Calculated properties

Sr₂CdO₂ClBr in I4mm, no. 107, at the lattice parameters of Sr₂ZnO₂ClBr by DFT-PBEsol (remark: without LO-TO splitting) => top zone-centre optical mode 747 1/cm
GaAl6BN8 in F-43m, at 3 GPa by TASK => calculated bandgap 4.52 eV
Hf₄ZrN₄ in I4/m, no. 87 by DFT-r2SCAN => elastic tensor component C33 411.2 GPa, elastic tensor component C44 117.0 GPa, Poisson's ratio (Hill) 0.275, polycrystalline longitudinal sound velocity 5.765 km/s, transverse elastic wave velocity in the polycrystal 3.214 km/s, elastic-constant Debye temperature TD 453.3 K
RbBe₂F₅ in C2, no. 5 by DFT-r2SCAN (remark: doubtful) => hole effective mass (harmonic mean over directions) 4.625 m₀
BaAg₂S₂ in I4/mmm, no. 139 by PET-OMAD-S (machine-learned potential) => volume 21.7 Å³/atom; vs measured: BaAg2S2 (P-3m1): volume = 23.97 Å³/atom (diffraction)
Rb₂CaMgSb₂ in P4̄m2, no. 115 by DFT-PBEsol => formation energy -0.69 eV/atom
Ga4Se5S in Cm by r²SCAN+D3(BJ) (remark: doubtful) => hole effective mass (harmonic mean over directions) 0.717 m₀
L12 TiPd₃ in Pm3̄m, no. 221, biaxially strained by +1% in the (001) plane by revTPSS => electronic density of states near the Fermi level (within about 0.2 eV) 0.540 states/eV per atom, average Fermi velocity 2.135 10⁵ m/s, strain energy per atom 2.119 meV/atom, average in-plane stress (tensile positive) 2.708 GPa
Pb4SeS2Te in C2/m by DFT-HSE06 => formation energy -0.53 eV/atom
tin monosulfide in Pnma, no. 62, [001] axis strained by +2.4%, remaining dimensions unchanged by DFT-PBEsol => strain energy per atom 1.382 meV/atom, stress along the uniaxial loading direction (positive for tension) 0.957 GPa
RuRh in P4/mmm, no. 123 by PET-OMAD-S (machine-learned potential) => K0 299 GPa
ordered Ga₀.₅Al₀.₅P₀.₅Sb₀.₅ in Pmm2, no. 25 by PET-OMAD-S (machine-learned potential) => elastic-constant Debye temperature TD 322.4 K
Sn2Si3Ge5 in R3m, +0.75% shear strain between [0001] and [1-100] by r²SCAN+rVV10 => strain energy per atom 0.180 meV/atom, τ_shear 0.323 GPa
Fe3GaSi2 in P6/mmm, -0.8% biaxial strain in the (0001) plane by DFT-HSE06 => magnetic moment 0.00 μB/atom
Ge₆SiO₈ in F4̄3m, no. 216, at the lattice parameters of Sn₆SiO₈ by MACE-MPA-0 (machine-learned potential) (remark: without LO-TO splitting) => top zone-centre optical mode 710 1/cm
ordered Zr₁.₅Ti₀.₅NbN₃ in C2/m, no. 12 by DFT-r2SCAN => volume 11.2 Å³/atom
ZrMoNbN₃ in P3m1, no. 156 by vdW-DF3-opt1 => volume 10.8 Å³/atom
SiCl₃Br in Pmn2₁, no. 31 by r²SCAN+SOC => calculated bandgap 5.43 eV
Pb₂ZnSSe₂ in Imm2, no. 44 by DFT-r2SCAN => volume 24.8 Å³/atom
ordered In₀.₂Al₀.₈Sb₀.₆As₀.₄ in R3m, no. 160 by DFT-HSE06 => calculated bandgap 1.10 eV
TiFe₃CoAu in R3m, no. 160 by r²SCAN+rVV10 (remark: doubtful) => volume 13.1 Å³/atom
BaSr₂SnO in P4/mmm, no. 123 by MACE-MPA-0 (machine-learned potential) => formation energy -1.51 eV/atom
MnBi₂ in Pnnm, no. 58 by optB86b-vdW (remark: not the ground state) => calculated bandgap 0.00 eV
ordered In₀.₅Al₀.₅P₀.₅As₀.₅ in Pmm2, no. 25 by PET-MAD-S 1.6 (machine-learned potential) (remark: without LO-TO splitting) => top zone-centre optical mode 417 1/cm
CaHfSb in P4/nmm, no. 129 by rev-vdW-DF2 => electronic density of states near the Fermi level (within about 0.2 eV) 0.362 states/eV per atom
Sn₂GeSe₃ in P3m1, no. 156, biaxially strained by -1.6% in the (112̄0) plane by DFT (LDA) => strain energy per atom 4.303 meV/atom, average in-plane stress (tensile positive) -1.606 GPa
Mg₂AuSn in P4/mmm, no. 123 by DFT-r2SCAN => average Fermi velocity 11.28 10⁵ m/s, ħω_p (directional average) 9.147 eV, ħω_p,ab 9.649 eV, c-axis Drude plasma frequency 8.049 eV, ⟨ρλ⟩ (orientational average) 8.684 10⁻¹⁶ Ω m², ρ0λ within the basal plane 7.924 10⁻¹⁶ Ω m²
Hg₃HfTi₂N₆ in C2/m, no. 12 by DFT-PBEsol => volume 13.4 Å³/atom
Nb5VAl2 in I4/mmm by r²SCAN+rVV10 => volume 16.8 Å³/atom
anatase-type zirconium dioxide in I4₁/amd, no. 141, +2.4% biaxial strain parallel to (110), zero out-of-plane strain by DFT-PBEsol => strain energy per atom 17.74 meV/atom, average in-plane stress (tensile positive) 8.357 GPa
BeZn3S4 in R3m, +0.8% uniaxial strain along [1-100] by DFT-HSE06 => calculated bandgap 3.80 eV
Fr₂Rb₂Cu₃AgTe₄ in Cm, no. 8 by DFT-r2SCAN => electron band mass 0.12 m₀